Computed values

EuH$_{2}$B$_{2}$O$_{3}$ (P31m) / r²SCAN / maximum local magnetic moment: 6.78 μB / magnetization: 1.14 T / E(lowest non-FM order) − E(FM): 2 meV per magnetic atom
Li2MgAl2Te5 (C2221) / HSE06 / calculated E$_{g}$ (direct): 3.27 eV
ThSeS (P-62m) / r2SCAN+rVV10 (remark: the crystal is unstable) / reaction energy for release of solid selenium: 2.55 eV per Se atom
BiCl$_{3}$ (P-1) / HSE06 / calculated bandgap: 4.10 eV
O1-CoO$_{2}$ (P-3m1) / r2SCAN+U / cell volume per atom: 10.5 Å³/atom [expt.: CoO2 (Cm): volume = 10.12 Å³/atom (diffraction)]
Mn$_{2}$O$_{3}$ (C2/c) / r2SCAN+U+rVV10 / calculated E$_{g}$ (direct): 0.91 eV [expt.: Mn2O3 (ζ, perovskite, P-1): band gap = 0.45 eV (direct)]
rhombohedral LaCoO$_{3}$, spin-unpolarized / r2SCAN+U / calculated bandgap: 1.38 eV [expt.: LaCoO3 (R-3c): band gap = 0.3 eV]
Ba$_{2}$RhIr$_{2}$B$_{2}$ (C2/m) / r²SCAN / G: 54 GPa / tensile modulus: 142 GPa
CaSiN$_{2}$ (P3$_{1}$21) / r²SCAN / calculated E$_{g}$ (direct): 4.37 eV [expt.: CaSiN2 (orthorhombic, Pbca): optical gap = 4.16 eV (approximate value, diffuse reflection spectrum)]
K2VAsO5 (Pm) / r²SCAN / cell volume per atom: 17.0 Å³/atom
LiMnTe$_{2}$ (I-42d) / r²SCAN / calculated bandgap: 0.00 eV
AgHgVO4 (Fdd2) / r2SCAN+U / ΔE$_{f}$: -1.38 eV per atom